Calculated properties

## wurtzite InP, +3.6% axial strain along [0001] at fixed cross-section
PW91 results
calculated band-gap energy: 0.35 eV
experiment: InP (P63mc): band gap = 1.42 eV (nanostructure, 300 K, photoluminescence)

## AlLuO<sub>3</sub> (R32)
HSE06@PBE results
calculated band-gap energy: 6.37 eV

## Pb<sub>2</sub>SnZnO<sub>4</sub> (I4mm)
DFT (LDA) results
calculated band-gap energy: 1.19 eV

## hexagonal AlYO<sub>3</sub>
HSE06@PBE results
calculated band-gap energy: 5.42 eV